Simulation summary

Co1 Ge3 Pd2 Ti3 [#38], biaxial ε∥ = +1%, (001) plane by DFT-LDA -> density of states within about 0.2 eV of the Fermi level 0.831 states/eV per atom
2H-CuCrO₂, ↑↓↑↓ spin order by LDA+U -> largest spin moment on one atom 2.502 μB, energy relative to the parallel start -0.130 meV per Cr atom; vs measured: CuCrO2 (R-3m): ordered moment = 2.8 μB (for Cr, give or take 0.2, the largest moment of an elliptical helix, at 5 K, by neutron diffraction, on a single crystal)
Tm2O2Te [P-3m1] by PBEsol+SOC -> net moment 0.59 μB/atom
Fe1 O2 Pd1 [#166], using the PdCoO₂ cell parameters by AM05 -> density of states within about 0.2 eV of the Fermi level 1.000 states/eV per atom, mean Fermi velocity 1.570 10⁵ m/s, spin polarisation near the Fermi level -74.21 %, largest spin moment on one atom 1.103 μB
Be3 S4 Te2 Zn3 [#156] by BEEF-vdW -> mean electron mass 0.23 m_e
Ni6 Pd1 Pt1 [#187], spin polarization neglected by PBEsol+SOC -> density of states within about 0.2 eV of the Fermi level 2.882 states/eV per atom, energy relative to the ferromagnetic start 44.03 meV per Ni atom
P4 Ru1 [#20], using the FeP₄ cell parameters by DFT (PBEsol) -> hole mass (harmonic mean over directions) 0.297 m_e
ordered Sc₀.₄In₀.₂Al₀.₄N [#2] by N12 -> calculated smallest direct gap 2.016 eV
LuFeSi [Pnma] by r2SCAN+SOC -> calculated band gap 0.00 eV
Pt1 Ta1 W2 [#225] by BEEF-vdW -> lowest optical phonon at the zone centre (negative if imaginary) 73.39 cm⁻¹
C3 Ge2 Sn5 [#156], [11̄00], [112̄0] shear strain component = +1.12% by WC -> calculated band gap 0.00 eV
RbCl [R3m] by r2SCAN meta-GGA -> volume 36.1 Å³/atom; vs measured: RbCl (Fm-3m): volume = 35.60 Å³/atom (diffraction)
Al1 Ga1 S2 Se1 [#36], biaxial ε∥ = -1.6%, (010) plane by GLLB-SC (remark: doubtful) -> mean electron mass 0.43 m_e
cubic ZnO₂, uniaxial strain ε = +2% along [110] by PET-OMat-S+D3(BJ) (machine-learned potential) -> volume 10.0 Å³/atom
Ge1 O2 Sr2 Te2 [#12] by HSE12 -> calculated smallest direct gap 1.616 eV
Cd1 Li2 Sn1 [#216] by SevenNet-0 (machine-learned potential) -> volume 20.2 Å³/atom
Ag3 Ba1 Ga4 Pd1 Sr1 [#24], uniaxial strain ε = +1.5% along [001] by PET-MAD-S 1.6 (machine-learned potential) -> volume 22.2 Å³/atom
C24H20Si [P-421c], +1% biaxial strain in the (110) plane by non-SCC DFTB+LJ (tight binding) -> calculated smallest direct gap 5.205 eV
In2 Ta3 Zr3 [#107] by MACE-MPA-0 (machine-learned potential) -> energy of formation -0.08 eV/atom
GeI3 [R-3], -3% biaxial strain in the (10-10) plane by PBEsol+D3 -> energy relative to the unstrained cell 6.422 meV/atom, mean in-plane stress, positive in tension -0.948 GPa
Li6PO5I [F-43m], +1% biaxial strain in the (001) plane by MS0 -> energy relative to the unstrained cell 0.055 meV/atom, mean in-plane stress, positive in tension 1.164 GPa
Fe2 Ni3 Pd3 [#47] by PBEsol+SOC -> net moment 1.15 μB/atom
TiIr3SiGe [P-6m2] by DFT (PBEsol) -> volume 14.2 Å³/atom
Mo1 O2 [#205], using the RuO₂ cell parameters by r2SCAN meta-GGA -> calculated band gap 0.00 eV
Mg1 N2 W1 [#194] by HSE06 hybrid DFT -> bulk modulus 288 GPa
Pu1 Si2 [#65] by DFT (PBEsol) -> calculated band gap 0.00 eV
Ag1 Co2 S4 [#227], P = 5 GPa by MS1 -> density of states within about 0.4 eV of the Fermi level 0.396 states/eV per atom
Ag3 Ba1 O6 Sr2 [#12] by DFT-LDA -> density of states within about 0.4 eV of the Fermi level 0.186 states/eV per atom
Hf1 In1 Zr6 [#38] by r2SCAN meta-GGA -> volume 22.9 Å³/atom
Ru1 Y1 [#194] by HSE06 hybrid DFT -> bulk modulus 108 GPa
hexagonal close-packed Sn by GFN1-xTB (tight binding) -> elastic Debye temperature 334.8 K; vs measured: Sn (phase not stated): Debye temperature = 195 K (0 K, calorimetric, low-temperature limit)
Na6Fe2O5 [Cm] by r2SCAN meta-GGA -> volume 14.7 Å³/atom